DFT results

When the (100) surface of Ag2Au8In in C2/m is calculated with the study of adsorption in BEEF-vdW (on RPBE's structures), the BEEF-vdW ensemble standard deviation of the COOH adsorption energy is 0.24 eV.
When LiSr₂InGe₂ in Pnma, orthorhombic is calculated with r2SCAN+rVV10, the net magnetization is 0.00 μ_B/atom.
When Ta₂Te in P4/nmm, tetragonal is calculated with LDA, the modulus of rigidity is 30 GPa and the Young's modulus (Y) is 80 GPa.
When calcium nitride (Ca₃N₂) in C2/m, monoclinic is calculated with r2SCAN+rVV10, the B0 is 77 GPa.
When lanthanum chromite (LaCrO₃) in R3̄c, rhombohedral is calculated with r²SCAN, the heat of formation is -3.19 eV atom⁻¹. Experimentally, LaCrO3 (Pnma) has a formation enthalpy of -1536 kJ/mol, or -3.184 eV/atom (298.15 K, from solid-state cell emf measured at 875-1175 K).
When the (100) surface of rock-salt ZrC in Fm-3m is calculated with r²SCAN (remark: on (100), O next to Zr, H to C and Zr), the r²SCAN barrier height ΔE‡ for dissociating adsorbed H₂O is 0.28 eV and the TS energy for H₂O bond scission calculated with the r2SCAN meta-GGA is -0.381 eV.
We ran r²SCAN on MnPt₅Sn in P4/mmm, tetragonal and found that its modulus of rigidity is 74 GPa and its Young's modulus (Y) is 198 GPa.
We ran TASK on scheelite SrWO4 in I41/a and found that its theoretical electronic band gap is 5.51 eV.
When the (010) surface of CdGaSbS in Pca21 (against: water) is calculated with HSE06, as a correction to r2SCAN+rVV10, the HSE06 ionization potential is 5.19 eV and the electron affinity χ calculated with HSE06 is 3.79 eV.
When BaSr₄U₃O₁₄ in Cmce, orthorhombic is calculated with HSE06, the theoretical minimum direct energy gap is 4.06 eV, the crystallographic density Dx is 6.67 g/cm^3 and the E_hull (compound itself excluded from the hull) is -4 meV atom⁻¹.
When NaTaN₂ in R3̄m, rhombohedral is calculated with DD-r2SCANH with spin-orbit coupling, the excess of the smallest direct bandgap over the fundamental bandgap at the DD-r2SCANH level is 0.59 eV.
When dihafnium selenide (Hf₂Se) in P6₃/mmc, hexagonal is calculated with r²SCAN, the modulus of rigidity is 74 GPa and the Young's modulus (Y) is 185 GPa.
When Pd₁₃B₂ in P1̄, triclinic is calculated with r²SCAN, the crystallographic density Dx is 11.06 g/cm^3, the E_hull (compound itself excluded from the hull) is 1 meV atom⁻¹, the E_coh is 4.56 eV atom⁻¹ and the DOS(EF) is 0.73 per eV per atom.
We ran r²SCAN on GaGeSe3 in P-31m and found that its r2SCAN electronic dielectric constant is 9.20.
We ran r²SCAN on the BaAuZn₂Ge (103) surface in I4mm, tetragonal and found that its surface energy γ is 0.69 J/m^2.
We ran r²SCAN on the La₃B₂N₄ (121) surface in Immm, orthorhombic and found that its WF is 1.69 eV.
We ran r²SCAN on Ta2Nb2Pd in Fmmm and found that its heat of formation is -0.13 eV atom⁻¹.
We ran r²SCAN on Ba₃Ti₃O₈ in C2/m, monoclinic (remark: the magnetic order is undecided) and found that its net magnetization is 0.14 μ_B/atom.
We ran r2SCAN+D4 on germanium selenide (GeSe) in Cmcm, orthorhombic and found that its V/N is 23.0 Å³/atom. In experiments on GeSe (Pnma), the volume is 22.91 Å³/atom (diffraction).
We ran r²SCAN on Fe₂CoAl₄ in I4/mmm, tetragonal and found that its crystallographic density Dx is 4.90 g/cm^3, its E_hull (compound itself excluded from the hull) is 122 meV atom⁻¹, its E_coh is 4.27 eV atom⁻¹ and its DOS(EF) is 0.47 per eV per atom.
When Lu2TiO5 in Cmcm is calculated with HSE06, the theoretical minimum direct energy gap is 4.88 eV and the theoretical Eg^SOC is 4.79 eV.
We ran r²SCAN on the Ta₅P₆ (112̄0) surface in P6₃/mcm, hexagonal and found that its WF is 4.07 eV.
We ran BEEF-vdW, on RPBE's structures on the Co₁₀AlB₃ (111) surface in Fm3̄m, cubic and found that its energy of adsorption Ead of oxygen at the BEEF-vdW level is -0.52 eV.
We ran r2SCAN+rVV10 on B2 ScCu and found that its V/N is 16.8 Å³/atom. In the lab, it shows a volume of 17.26 Å³/atom (diffraction).